IrHgTe4 (iridium mercury telluride) (P2/m, #10)
functional: r2SCAN
remark: doubtful: it includes the strain energy of another functional's geometry
E_f: -0.2 eV/atom

Nb-Ni compound NbNi3 (R-3m, #166)
functional: LAK
remark: doubtful: it includes the strain energy of another functional's geometry
E_f: -0.1 eV/atom
expt.: NbNi3 (Pmmn): formation enthalpy -130 kJ/mol (give or take 0.049, by calorimetry)

ordered Ba0.5Sr0.5Ca2PSb (I4mm, #107)
functional: PBEsol
E_f: -1.0 eV/atom

CrPt2 (Immm)
functional: HSE06
remark: not the ground state; doubtful
E_f: 0.2 eV/atom